PBEsol run on SnSb2Te4 (I-4m2) finished: volume = 32.6 Å³ per atom; vs experiment: SnSb2Te4 (R-3m): volume 31.94 Å³/atom (diffraction)
PBE run on MoIr (R-3m, rhombohedral), under biaxial strain of +1.5% in the (0001) plane finished: volume = 15.4 Å³ per atom; vs experiment: unstrained MoIr (Pmma): volume 14.64 Å³/atom (diffraction)
CHGNet 0.3.0 (machine-learned potential) run on WSSe, two-dimensional crystal, both in-plane lattice constants changed by +0.75% finished: total energy per atom referenced to zero strain = 1.362 meV per atom, average in-plane stress (tensile positive) = 0.867 N/m
HSE06@PBE run on anti-Ruddlesden–Popper Ba4As2O finished: calculated band gap Eg = 1.27 eV
PW91 run on Ta3Ge5 (P4/mmm) finished: electronic DOS in a window of about ±0.2 eV centered on the Fermi energy = 0.790 states/eV per atom
PBEsol run on CoNiB (Ima2), -1.5% biaxial strain in the (001) plane finished: net magnetization = 0.27 μB/atom
LDA run on ScBN2 (C2/m, monoclinic) (remark: doubtful: it includes the strain energy of another functional's geometry) finished: ΔHf = -1.50 eV atom⁻¹
PET-OMat-S (machine-learned potential) run on InWO3 (Pm-3m, cubic), R3c symmetry prior to optimization finished: volume = 13.5 Å³ per atom
PBEsol run on Al4AsSb3 (Amm2) finished: wavenumber of the lowest-lying optical phonon at the Brillouin zone centre (negative if imaginary) = 47.44 cm-1
PBE0 run on Ca3GeSe4 (Pm-3m) finished: calculated band gap Eg = 1.98 eV
PBEsol run on GeHf3O8 (Immm, orthorhombic) finished: hole conductivity effective mass (directional harmonic mean) = 1.825 m0
rev-vdW-DF2 run on CoNbSe4 (P-6m2), -1% biaxial strain in the (0001) plane finished: length of lattice vector a = 3.398 angstrom, unit-cell parameter c = 11.62 angstrom, density = 6.681 g cm⁻³, average nearest-neighbour interatomic distance = 2.489 angstrom, shortest Co nearest-neighbour distance = 2.383 angstrom, longest center-to-vertex distance in the Co coordination polyhedron = 2.383 angstrom
SevenNet-l3i5 (machine-learned potential) run on GeSb2O6 (R3, rhombohedral) finished: B0 = 63 GPa
r2SCAN run on Sn2Pb4C3Ge3 (P3m1, trigonal) finished: calculated band gap Eg = 0.00 eV
MACE-MPA-0 (machine-learned potential) run on CoRh2O4 (Fd-3m, cubic), +2% biaxial (001) strain at constant perpendicular cell length finished: total energy per atom referenced to zero strain = 10.15 meV per atom, average of the two in-plane principal stresses (tension taken as positive) = 6.853 GPa
r2SCAN run on K2CuCl4 (P4/mmm, tetragonal), using the K2PdCl4 cell parameters finished: maximum local spin moment = 0.556 μB